DFT results

| Formula | Symmetry | Case | expt. | Theory | Calculated minimum direct band gap [eV] |
|---|---|---|---|---|---|
| monoclinic ordered Sn0.125Ge0.875Se0.625Te0.375 | Pm | (001) biaxial strain, ε = +4.5% | - | DFT (LDA) | 0.616 |
| trigonal Se | P3121 | uniaxially strained by +1% along [11-20] | unstrained Se (P3221): smallest direct gap 1.95 eV (at an unstated temperature) | r²SCAN+D3(BJ) | 1.284 |